Calculated properties

SG4 predicts that Zr3AlC2N2 [#156] has an energy of formation of -0.87 eV per atom.
GGA-PBEsol predicts that Na8SF6 [#148] (remark: without LO-TO splitting) has a top optical phonon of 315 cm⁻¹.
r²SCAN predicts that GaAl2N3 [#129] (pressure: 10 GPa) has a computed band gap of 3.28 eV. Measurements on GaAl2N3 (alloy, P63mc) find a band gap of 4.87 eV (film, optical transmittance and reflectance).
BEEF-vdW gives Rb4HgP2 [#166] a hole mass (harmonic mean over directions) of 2.286 m_e.
DFT-LDA predicts that VSi2C3 [#156] has a volume of 10.5 Å³ per atom.
r2SCAN+D3(BJ) predicts that IrOI2 [#71] has a volume of 24.6 Å³ per atom.
GGA-PBEsol gives Al2AsSb [#115] a hole mass (harmonic mean over directions) of 0.189 m_e, a shear modulus (Hill average) of 33.53 GPa, a Young's modulus (Hill average) of 85.14 GPa, an elastic constant C11 of 112.6 GPa and an elastic constant C12 of 26.17 GPa.
DFT-LDA predicts that MoSiSb [#107] has a density of states within about 0.2 eV of the Fermi level of 0.471 states/eV per atom and a mean Fermi velocity of 6.465 10⁵ m/s.